Calculated properties

Formula  Symmetry  Case  measured  Method  Remark  Result
BaHgS2  Pmc21  -  a = 4.217, b = 14.409, c = 7.335 Å (296 K, diffraction, on the paper's own axes)  r2SCAN+D3  -  lattice constant a 4.218 Å; lattice constant b 14.378 Å; lattice constant c 7.344 Å
Mg2Pb  Fm-3m  -  formation enthalpy = -52.72 kJ/mol (antifluorite, 300 K)  PBE0  -  energy of formation -0.2 eV per atom
Ba5Nb4O15  P-3m1  -  smallest direct gap = 3.9 eV (powder, diffuse reflectance)  r2SCAN+D4  -  theoretical least direct gap 3.24 eV
KNb3O8  Cmcm  based on the r2SCAN crystal structure  optical gap = 3.06 eV (solid-state synthesis, photocatalyst powder)  HSE06 with spin-orbit coupling  -  theoretical band gap 4.1 eV
orthorhombic Sb2Se3  -  -  a = 11.781, b = 3.977, c = 11.631 Å (powder X-ray diffraction, on the paper's own axes)  HSE06  -  lattice constant a 12.605 Å; lattice constant b 3.975 Å; lattice constant c 11.766 Å
C49 ZrSi2  -  -  a = 3.72, b = 14.76, c = 3.67 Å (diffraction, on the paper's own axes)  OFR2  -  lattice constant a 3.680 Å; lattice constant b 14.824 Å; lattice constant c 3.659 Å
Ca3Fe2Si3O12  Ia-3d  -  a = 12.048 Å (garnet, 298 K, X-ray diffraction)  BEEF-vdW  -  lattice constant a 12.222 Å
CuSe3Br  Pmna  -  -  rev-vdW-DF2  -  isotropic shear modulus 12.7 GPa; isotropic Young's modulus 32.2 GPa; isotropic Poisson's ratio 0.265; elastic constant C11 73.7 GPa; elastic constant C12 11.8 GPa; elastic constant C13 22.6 GPa
Cu2CoSnS4  I-42m  -  -  r2SCAN  -  theoretical band gap 0.7 eV
K2NiF4-type Sr2RuO4  -  -  Debye temperature = 465 K (300 K, from elastic constants by resonant ultrasound spectroscopy)  r2SCAN0  -  Debye temperature 516 K
CsCl-type LaAg  Pm-3m  -  C11 = 60.3 GPa (270 K, elastic constant measurement), C12 = 43.2 GPa (270 K, elastic constant measurement)  rVV10  -  isotropic shear modulus 13.7 GPa; isotropic Young's modulus 38.0 GPa; isotropic Poisson's ratio 0.382; elastic constant C11 62.9 GPa; elastic constant C12 49.1 GPa; elastic constant C13 49.1 GPa
elpasolite Cs2NaFeCl6  -  -  highest zone-centre phonon = 299.7 cm⁻¹ (single crystal, 110 K, polarised Raman scattering)  PET-OMat, harmonic, on a structure that the potential relaxed and DFT didn't  without LO-TO splitting  top optical phonon 294 cm⁻¹
V2CAs MAX phase  -  -  -  revTPSS  -  net moment 0.0 μB per atom
Cd4As2Br3  Pa-3  -  -  B3LYP  -  theoretical least direct gap 1.93 eV
Nb2SnC MAX phase  -  -  bulk modulus = 180 GPa (211 MAX phase, hexagonal, powder, 300 K, high-pressure synchrotron XRD in DAC)  optB88-vdW  -  bulk modulus 162 GPa
body-centered tetragonal In  -  -  C11 = 44.5 GPa (single crystal, 293 K), C12 = 40 GPa (single crystal), C13 = 41.51 GPa (tetragonal, single crystal, 300 K, adiabatic), C33 = 44.4 GPa (single crystal, 293 K), C44 = 6.55 GPa (single crystal, 293 K), C66 = 12.1 GPa (body-centered tetragonal, single crystal, 298 K, adiabatic)  PBE+D3  in the listed cell's axes, as a mean over any domains of the calculated Fm-3m structure; from a calculation that gave no moduli  elastic constant C11 50.5 GPa; elastic constant C12 33.7 GPa; elastic constant C13 42.8 GPa; elastic constant C33 41.4 GPa; elastic constant C44 8.4 GPa; elastic constant C66 -0.7 GPa
Cu6Sn5  C2/c  -  volume = 17.78 Å³/atom (diffraction)  rev-vdW-DF2  -  volume 18 Å³ per atom
Cr2O3  R-3c  -  formation enthalpy = -1141 kJ/mol (trigonal)  r2SCAN0  -  energy of formation -2.6 eV per atom
SrB6  Pm-3m  -  -  vdW-DF2  -  volume 11 Å³ per atom
NaSmP2S6  P21/c  -  -  AM05  -  lattice constant a 11.898 Å; lattice constant b 7.362 Å; lattice constant c 11.032 Å; cell angle β 112.85 degrees
LiSrBO3  P21/c  -  -  r2SCAN  -  energy of formation -2.9 eV per atom
RbSn2Br5  I4/mcm  at the r2SCAN+rVV10 geometry  optical gap = 3.08 eV (powder, 295 K, diffuse reflectance)  HSE06  -  theoretical band gap 3.0 eV
HoFeO3  Pnma  -  a = 5.591, b = 7.602, c = 5.278 Å (diffraction, on the paper's own axes)  r2SCANh  -  lattice constant a 5.571 Å; lattice constant b 7.563 Å; lattice constant c 5.232 Å
Rh2VSn  I4/mmm  -  -  vdW-DF3-opt2  -  spin moment of V 1.06 μB
DyCuGe  P63mc  -  a = 4.231, c = 7.179 Å (polycrystal, 300 K, powder XRD)  r2SCAN  -  lattice constant a 4.212 Å; lattice constant c 7.305 Å
chalcopyrite CdGeP2  I-42d  on the r2SCAN structure  band gap = 1.72 eV  PBEsol with ACBN0's U's  -  theoretical band gap 1.4 eV
Be2SiO4  R-3  -  C33 = 391 GPa (phenacite, single crystal, 298 K), C44 = 91.4 GPa (phenacite, single crystal, 298 K)  LAK  -  elastic constant C33 405 GPa; elastic constant C44 95.0 GPa; elastic constant C66 99.1 GPa
calcite-type FeCO3  -  -  -  r2SCAN+rVV10  in its own antiferromagnetic order  net moment 0.0 μB per atom
LiGaSe2  Pna21  -  band gap = 3.66 eV (at 80 K, from the optical absorption edge, on a single crystal)  PBE0  -  theoretical least direct gap 3.85 eV
K3SmGa3B12S12I  P6322  -  a = 12.921, c = 9.318 Å (293 K, diffraction)  LDA  -  lattice constant a 12.755 Å; lattice constant c 9.037 Å
hashemite (BaCrO4)  -  -  a = 9.117, b = 5.526, c = 7.335 Å (powder X-ray diffraction at ambient conditions, on the paper's own axes)  revPBE  -  lattice constant a 9.207 Å; lattice constant b 5.843 Å; lattice constant c 7.527 Å
rock-salt RbCl  Fm-3m  -  formation enthalpy = -439 kJ/mol (298 K)  PBE  -  energy of formation -2.0 eV per atom